Calculated properties

[mBEEF] HfIrSn (No. 189): average volume per atom = 18.4 Å3/atom
[HSE06] monostrontium ruthenate (SrRuO3) (No. 186): average volume per atom = 13.6 Å3/atom; vs experimental value: SrRuO3 (Pnma): volume = 12.08 Å³/atom (diffraction)
[r2SCAN] HfV4C5 (R-3m): ΔH_f = -0.65 eV/atom
[PBEsol] trisilver phosphate (Ag3PO4) (No. 218), uniaxial strain ε = -1.6% along [001]: average volume per atom = 13.3 Å3/atom; vs experimental value: unstrained Ag3PO4 (P-43n): volume = 13.68 Å³/atom (diffraction)
[BLYP] HgZn3Se4 (No. 115): CBM effective mass = 0.04 m₀
[HSE12s] FePdSb (No. 129): computed band gap E_g = 0.00 eV
[r2SCAN+D3(BJ)] LaF2I (R-3m), -3% biaxial strain in the (0001) plane: cell parameter a = 4.081 Å, unit-cell parameter c = 35.06 Å, density ρ = 5.984 g/cc, average nearest-neighbor distance = 2.625 Å, distance from lanthanum to the closest atom in its first coordination shell = 2.364 Å, distance from lanthanum to the furthest atom in its first coordination sphere = 2.610 Å
[LDA] Ba5P2OSe (No. 123): CBM effective mass = 0.28 m₀